First-principles data

crystal  space group  method  remark  result  expt.
CdIn4As4Se  R3m, #160  HSE06+D3  -  calculated least direct gap 0.58 eV; calculated band gap with spin-orbit coupling 0.45 eV; density 5.75 g/cm³; energy above competing phases 10 meV/atom  -
Mg2CdZnS4  I-42m, #121  r2SCANh  -  calculated least direct gap 3.53 eV; calculated band gap with spin-orbit coupling 3.51 eV; density 3.28 g/cm³; energy above competing phases 22 meV/atom  -
AgZnInSe3  Cm  HSE  -  calculated least direct gap 0.95 eV; calculated band gap with spin-orbit coupling 0.93 eV  -
Ca3Ga3N5  P-1, #2  GGA-PBEsol  -  calculated least direct gap 1.81 eV  -
PtAsS  Pbcn, #60  HSE06+D3  -  calculated least direct gap 2.27 eV; calculated band gap with spin-orbit coupling 2.00 eV; density 8.75 g/cm³; energy above competing phases 93 meV/atom  -
NaHgAsO4  Cmcm  HSE  -  calculated least direct gap 3.00 eV  -
Y6Bi17CoO36  P1  HSE  -  calculated least direct gap 2.46 eV  -
Ge5Te4S  Imm2, #44  HSE  -  calculated least direct gap 0.68 eV; calculated band gap with spin-orbit coupling 0.47 eV  -
CdSb-type ZnSb  -  r2SCANh  -  calculated least direct gap 1.06 eV; calculated band gap with spin-orbit coupling 0.71 eV; density 6.37 g/cm³; energy above competing phases 2 meV/atom  band gap 0.56 eV (298 K, from conductivity slope or optical absorption edge, not stated which), density 6.33 g/cm³ (orthorhombic, 298 K)
spinel Y2CdSe4  -  HSE  -  calculated least direct gap 1.49 eV; calculated band gap with spin-orbit coupling 1.34 eV  -
K2CdGeS4  I-42m, #121  HSE  -  calculated least direct gap 3.84 eV; calculated band gap with spin-orbit coupling 3.70 eV  -
KV3O7  Pmmn, #59  HSE  -  calculated least direct gap 1.60 eV  -
NaNbO3  R3c, #161  HSE  -  calculated least direct gap 4.36 eV; calculated band gap with spin-orbit coupling 4.34 eV; density 4.56 g/cm³; energy above competing phases 12 meV/atom  NaNbO3 (Pbcm): smallest direct gap 4.45 eV (295 K, spectroscopic ellipsometry), band gap 3.28 eV (approximate); NaNbO3 (orthorhombic, Pbcm): density 4.55 g/cm³
HfSeS  P3m1, #156  HSE  -  calculated least direct gap 2.41 eV; calculated band gap with spin-orbit coupling 1.15 eV  -
Ag2InGaTe2Se2  C2, #5  HSE  -  calculated least direct gap 1.11 eV; calculated band gap with spin-orbit coupling 0.93 eV  -
CsCl-type SrO  -  HSE  -  calculated least direct gap 4.39 eV  SrO (NaCl type, Fm-3m): smallest direct gap 5.79 eV (single crystal, 2 K, direct gap at X point)
Ba3SrNb2O9  P63/mmc, #194  HSE  -  calculated least direct gap 4.97 eV  -
SrCdO2  Pnma, #62  HSE  -  calculated least direct gap 2.10 eV  -
YB5O9  P21/c  HSE  -  calculated least direct gap 7.43 eV  -
Ag2BeGeSe4  I-4, #82  HSE  -  calculated least direct gap 1.69 eV; calculated band gap with spin-orbit coupling 1.64 eV  -
Zr(HPO3)2  P-3m1, #164  HSE  -  calculated least direct gap 6.07 eV  -
pyrochlore Sm2Zr2O7  -  HSE  4f levels left out  calculated least direct gap 4.88 eV; calculated band gap with spin-orbit coupling 4.83 eV  -
AlNbO4  Cm, #8  HSE  -  calculated least direct gap 2.91 eV; calculated band gap with spin-orbit coupling 2.82 eV; density 4.27 g/cm³; energy above competing phases 150 meV/atom  -
Rb2CrF8  Pnma, #62  HSE  -  calculated least direct gap 2.17 eV; calculated band gap with spin-orbit coupling 2.17 eV  -
Ga4GeSb2S  I-42m, #121  HSE  -  calculated least direct gap 0.77 eV; calculated band gap with spin-orbit coupling 0.59 eV  -
perovskite CaZrS3  Pnma, #62  HSE  -  calculated least direct gap 2.02 eV; calculated band gap with spin-orbit coupling 2.00 eV  -
Sr2ZnO3  C2/c, #15  HSE  -  calculated least direct gap 4.16 eV; calculated band gap with spin-orbit coupling 4.16 eV  -
Bi2AlS4Br  C2/m, #12  HSE  -  calculated least direct gap 2.59 eV  -
Si7C  P-43m  B3LYP  -  calculated least direct gap 1.27 eV; density 2.45 g/cm³; energy above competing phases 271 meV/atom  -
CuZn2AlSe4  I-42m, #121  HSE  -  calculated least direct gap 2.25 eV; calculated band gap with spin-orbit coupling 2.19 eV  -
YPtSb  F-43m  HSE  -  calculated least direct gap 0.89 eV; calculated band gap with spin-orbit coupling 0.66 eV  band gap 0.16 eV (high-temperature resistivity)
chalcopyrite MgSnAs2  I-42d, #122  HSE  -  calculated least direct gap 1.25 eV  -